At the r2SCAN level, BaGa₂PH₂ (space group C2/m) shows a mean atomic volume of 18.9 Å³ per atom.
At the linear response in PBEsol level, CaSnH (space group P4/nmm) shows an electron-phonon coupling constant λ of 0.40.
At the r2SCAN level, Li4(O2)F3 (space group P-6m2) (remark: the magnetic order is undecided) shows a magnetic moment of 0.11 μ_B/atom.
According to r2SCAN+rVV10, Rb₂ScAlAs₄ (space group P4₂/m) has an electric field gradient Vzz at the As site of 30.00 10²¹ V/m², an arsenic quadrupole asymmetry parameter of 0.59, a ⁷⁵As NQR frequency of 119.16 MHz and a CQ(⁷⁵As) of 225.59 MHz.
According to r2SCAN+rVV10, Ge₂OF₂ (space group C2/m) has a ΔHf of -1.83 eV/atom.
According to r2SCAN, Sc₃GaN (space group Pm3̄m) has a r2SCAN electron-phonon resistivity at room temperature in the lowest-resistivity direction of 22.08 μΩ cm.
At the r2SCAN+rVV10 level, Cu₉S₅ (space group R3̄m) shows a largest principal plasma frequency of 2.53 eV and a range of the plasma energy ħω_p over all directions (highest minus lowest) of 1.09 eV.
At the PBEsol level, Ca₂Pd₃Cd (space group R3̄m) shows a line resistivity at 8 nm linewidth and 300 K (square cross-section) of 23.3 μΩ cm.
According to r2SCAN, Ca₃PdGa₅ (space group P6̄2m) has a ΔHf of -0.63 eV/atom.
According to r2SCAN+rVV10, BaTh₂Se₄S₂ (space group Immm) has a mean atomic volume of 27.5 Å³ per atom.
At the r2SCAN level, AcH₂ (space group Fm3̄m) shows a ΔHf of -0.69 eV/atom.
At the r2SCAN level, orthorhombic BaF2 (space group Pnma) shows a calculated direct gap Eg^dir of 7.75 eV. In the lab, BaF2 (Fm-3m) shows a smallest direct gap of 11.0 eV (far-UV reflectance).
At the r2SCAN+rVV10 level, ClO₂ (space group P1̄) shows a mean atomic volume of 15.2 Å³ per atom.
According to r2SCAN, for the best-conducting or the mean polarisation, LuTe₃ (space group Cmcm) (wavelength: 633, thickness: 10) has an Epl of the lowest plasmon mode (best-conducting or average polarization) of 17.40 eV.
According to r2SCAN, Na2Pd4TlIn (space group P4/mmm) has a mean atomic volume of 17.4 Å³ per atom.
At the r2SCAN+rVV10 level, ThTi2O6 (space group C2/m) shows a ΔHf of -3.66 eV/atom. In the lab, ThTi2O6 (C2/m) shows a formation enthalpy of -3097 kJ/mol, or -3.566 eV/atom (298 K, oxide melt drop solution calorimetry).